r2SCAN0 run on lead hafnium oxide (PbHfO3) in #55 finished: electronic permittivity = 4.95
vdW-DF3-opt2 run on chromium heminitride (Cr2N) in #162 finished: formation energy = -0.53 eV/atom [experiment: formation enthalpy -30.5 kcal/mol (298 K)]
DFT (PBE) run on EuMg2Sb2 in #164 finished: lattice constant a = 4.726 Å, lattice constant c = 7.670 Å [experiment: a = 4.695, c = 7.724 Å (diffraction)]
r2SCAN, corrected for spin-orbit coupling run on ZrSnS3 in Pnma finished: calculated band gap = 1.26 eV [experiment: band gap 1.16 eV (powder, optical measurement)]
B3LYP run on Na2CdGe2S6 in #9 finished: volume = 26.4 Å³/atom [experiment: volume 23.99 Å³/atom (296 K, diffraction)]
DFT (PBEsol) run on NaGe3P3 in #26 finished: lattice constant a = 3.613 Å, lattice constant b = 8.363 Å, lattice constant c = 10.314 Å [experiment: a = 3.628, b = 8.407, c = 10.332 Å (93 K, diffraction, on the paper's own axes)]
r2SCAN meta-GGA run on bismuth tetrathiophosphate (BiPS4) in #73 finished: lattice constant a = 11.214 Å, lattice constant b = 10.675 Å, lattice constant c = 19.827 Å [experiment: a = 10.601, b = 11.112, c = 19.661 Å (diffraction, on the paper's own axes)]
LAK run on AlB2-type chromium diboride finished: bulk modulus = 242 GPa [experiment: bulk modulus 230 GPa (powder, high-pressure X-ray diffraction)]
revPBE+D3 run on monoclinic europium orthophosphate finished: formation energy = -2.69 eV/atom [experiment: formation enthalpy -1870 kJ/mol (powder, 298 K, oxide melt solution calorimetry)]
optB86b-vdW run on Tl2CeP2S7 in P21/c finished: calculated least direct gap = 0.17 eV
RPBE run on cubic barium difluoride in #225 finished: isotropic shear modulus = 21.5 GPa, isotropic Young's modulus = 55.6 GPa, isotropic Poisson's ratio = 0.296, elastic constant C11 = 78.5 GPa, elastic constant C12 = 28.8 GPa, elastic constant C13 = 28.8 GPa [experiment: shear modulus 25 GPa, Young's modulus 65.6 GPa (295 K, Hill average of single-crystal elastic constants), Poisson's ratio 0.31 (cubic, 293 K, polycrystal average from single-crystal data), C11 90 GPa (300 K), C12 40.6 GPa (fluorite, single crystal)]
SCAN run on fluorite-type strontium dichloride finished: bulk modulus = 42 GPa [experiment: bulk modulus 37.04 GPa (fluorite, single crystal, 300 K, isothermal, resonance)]
HSE06 hybrid DFT run on NaSi3BO8 in P-1 finished: calculated least direct gap = 7.19 eV
G0W0@HSE06 run on Ba2BiInS5 in #36, geometry from r2SCAN plus rVV10 nonlocal correlation finished: calculated least direct gap = 3.24 eV
r2SCAN meta-GGA run on hauerite (manganese disulphide) finished: lattice constant a = 6.057 Å [experiment: a = 6.108 Å (C2 (pyrite type), diffraction)]
r2SCAN meta-GGA run on altaite (lead monotelluride) finished: longitudinal speed of sound = 3.11 km/s, transverse speed of sound = 1.82 km/s, Debye temperature = 176 K [experiment: longitudinal speed of sound 2910 m/s (300 K, ultrasonic pulse-echo), transverse speed of sound 1610 m/s (rock-salt, ultrasonic), Debye temperature 176.9 K (from elastic constants, ultrasonic pulse echo)]
optB86b-vdW run on YbAgGe in #189 finished: elastic constant C33 = 103 GPa, elastic constant C44 = 51.9 GPa, elastic constant C66 = 31.2 GPa [experiment: C33 39.7 GPa (hexagonal, single crystal, 4.2 K, zero field, ultrasonic phase comparison), C44 34.4 GPa (single crystal, 4.2 K, zero magnetic field, ultrasonic phase comparison), C66 25 GPa (single crystal, 4.2 K, zero magnetic field, ultrasonic phase comparison)]
r2SCAN meta-GGA run on Cr2GaC in P63/mmc finished: volume = 11.9 Å³/atom
r2SCAN+D3 run on fcc palladium monohydride finished: lattice constant a = 4.077 Å [experiment: a = 4.09 Å]
G0W0 and the Wannier-Mott model, for the lowest exciton, which may be dark or indirect run on NaSb in #14, geometry from r2SCAN plus rVV10 nonlocal correlation (remark: estimated for the indirect exciton, with the direct one at 1.29 eV, and with the binding by the Wannier–Mott model) finished: calculated optical gap = 1.10 eV [experiment: band gap 0.8 eV (monoclinic, approximate)]
revPBE+D3 run on gamma-caesium lead iodide finished: volume = 47.9 Å³/atom [experiment: volume 44.51 Å³/atom (295 K, diffraction)]
vdW-DF-cx run on caustic potash (KOH) in #14 finished: lattice constant a = 5.589 Å, lattice constant b = 3.949 Å, lattice constant c = 7.870 Å, cell angle β = 110.90 degrees [experiment: a = 5.947 Å (77 K, neutron powder diffraction, on the paper's own axes)]
DFT (PBEsol) run on half-Heusler TiPtSn in F-43m finished: formation energy = -0.85 eV/atom
DFT (PBEsol) run on spinel zinc manganese oxide (remark: without LO-TO splitting) finished: highest zone-center phonon = 655 cm-1 [experiment: highest zone-centre phonon 679 cm⁻¹ (tetragonal spinel, ceramic, 300 K, micro-Raman scattering)]